crystal  space group  case  measured  theory  remark  result
Sn3Ge3SeS3Te2  Cm  -  -  DFT-PBEsol  -  V/N 24 Å^3/atom
Al$_2$As$_5$Ga$_3$  No. 119  (100) face, d$_{slab}$ = 4.0 Å  -  PET-MAD-S 1.6 (machine-learned potential)  -  surface formation energy 0.6 J/m²
O$_7$Sr$_2$V$_2$  No. 12  -  O7Sr2V2 (P-1): band gap 2.97 eV (powder, UV-visible absorption edge)  DFT-r2SCAN  -  computed band gap 3.7 eV
CuIr$_2$Si$_3$Sr$_2$  No. 38  -  -  PET-OMat-S (machine-learned potential)  without LO-TO splitting  highest-frequency Γ mode without LO–TO splitting 398 1/cm